Calculated properties

tetragonal ordered In0.5Al0.5P (#115), -1% uniaxial strain parallel to [001] | GW (G₀W₀@PBE) | calculated electronic band gap 2.29 eV; vs measured: In0.5Al0.5P (zincblende random alloy, F-43m): smallest direct gap 2.6 eV (film, low-temperature optical absorption)
tetragonal Pb2RuNbO6 (#123), +2% (001) biaxial strain | MACE-MPA-0 (machine-learned potential) | strain energy per atom 8.297 meV/atom | average in-plane normal stress (+ tensile, − compressive) 4.784 GPa
hexagonal CaCuSi (#189) | WC | density of electronic states g(E) within roughly 0.2 eV on either side of the Fermi level 0.504 states/eV per atom
cubic perovskite BaZrO3, under uniaxial strain of +1% in the [111] direction, other dimensions fixed | HSE06@PBE | calculated electronic band gap 4.92 eV; vs measured: unstrained BaZrO3 (Pm-3m): band gap 5.02 eV (powder, diffuse reflectance)
monoclinic BiSbSeTe2 (#8), +1.5% (001) biaxial strain | PBE+D3(BJ) | strain energy per atom 2.331 meV/atom | average in-plane normal stress (+ tensile, − compressive) 0.844 GPa
Ti2Ni (Fd-3m), at 3 GPa | PBE (remark: doubtful: the average over energy may be far from the value at the Fermi level itself, and can even change the other way) | density of electronic states g(E) within roughly 0.4 eV on either side of the Fermi level 1.443 states/eV per atom
trigonal In2NP (#156) | optB88-vdW | density of electronic states g(E) within roughly 0.2 eV on either side of the Fermi level 0.135 states/eV per atom
cubic CsRbO (#216) | PBEsol (remark: without LO-TO splitting) | highest phonon wavenumber at q = 0 (without LO–TO splitting) 155 1/cm
monoclinic YIn2Al2N5 (#8), -2% uniaxial strain parallel to [010] | RPBE | CBM effective mass 0.23 mₑ
Ge2SSe, sheet | PBEsol | electron affinity (EA) 3.38 eV
tetragonal LaVO4 (#141), +1% (100) biaxial strain | LDA | CBM effective mass 1.06 mₑ
FeCoPt (P3m1) | WC | magnetization M 1.53 μ_B/atom
BaHfS3 (P3m1) | GW (G₀W₀@LDA) | calculated electronic band gap 2.49 eV
cubic ScNiP (#216) | LDA | isotropic Poisson ratio (VRH) 0.270 | longitudinal wave speed cL in a polycrystal 7.274 km s⁻¹ | aggregate shear-wave velocity VS 4.081 km s⁻¹ | Debye temperature from elastic constants 556.2 K
rhombohedral RuCo3Si4 (#146), +4.5% (10-10) biaxial strain | AM05 | density of electronic states g(E) within roughly 0.2 eV on either side of the Fermi level 0.736 states/eV per atom | maximum spin magnetic moment on a single atom 0.001 μB
InNaO (P4/mmm) | PBEsol | average volume per atom 16.6 Å³/atom
rhombohedral ordered Hf0.4Zr0.6O2 (#166), -3% uniaxial strain parallel to [0001] | PET-MAD-S 1.6 (machine-learned potential) | average volume per atom 10.8 Å³/atom
alpha-Zr (P63/mmc), -3% biaxial strain in the (10-10) plane | PW91+SOC | density of electronic states g(E) within roughly 0.2 eV on either side of the Fermi level 1.118 states/eV per atom
monoclinic HfTaSi2O8 (#12), -2.25% biaxial strain in (100), no Poisson relaxation | PBE+D3(BJ) (remark: doubtful) | density of electronic states g(E) within roughly 0.4 eV on either side of the Fermi level 0.080 states/eV per atom
θ-Al2O3 (C2/m), -1.6% biaxial strain in the (001) plane | PBEsol | calculated smallest direct gap 5.023 eV; vs measured: unstrained Al2O3 (α, R-3c): band gap 8.8 eV (300 K)
ZrSiO4 (P21/c) | PBE0+D3(BJ) | calculated smallest direct gap 5.163 eV
w-BN (#186), +1.5% uniaxial strain parallel to [0001] | PBEsol+D3(BJ) | softest optical mode frequency at q = 0 (negative if unstable) 467.6 1/cm | mean electronic dielectric constant ε∞ 4.658; vs measured: unstrained BN (zincblende, F-43m): electronic permittivity 4.46 (300 K)
GeSb2Se2Te2, sheet | PBE (remark: doubtful) | ionization energy 4.60 eV
tetragonal BaSrIrO4 (#107) | PBE (remark: doubtful: it includes the strain energy of another functional's geometry) | E_form -1.87 eV per atom